DFT results

1. CN6O (Pnma), at 4 GPa: r²SCAN+D3(BJ) a 5.130 Å, b lattice parameter 5.142 Å, lattice constant c 13.14 Å, density 2.148 g/cm3, avg. NN distance r_NN 1.178 Å, minimum first-shell coordination distance d_min of O 1.216 Å; vs expt.: CN6O (Pnma): a = 5.431, b = 5.797, c = 13.8 Å (150 K, diffraction, on the paper's own axes)
2. Co4PtNi4 (I4/mmm), -1.2% uniaxial strain along [100]: r2SCAN V/N 11.1 Å3/atom
3. B4 Co2 Cr1 (Immm): PET-OMat-S (machine-learned potential) (remark: without LO-TO splitting) maximum zone-center phonon frequency (no LO-TO splitting) 906 cm-1
4. Ag4SiGeS6 (Cm), at 8 GPa: PBEsol hole conductivity effective mass (directional harmonic mean) 0.746 mₑ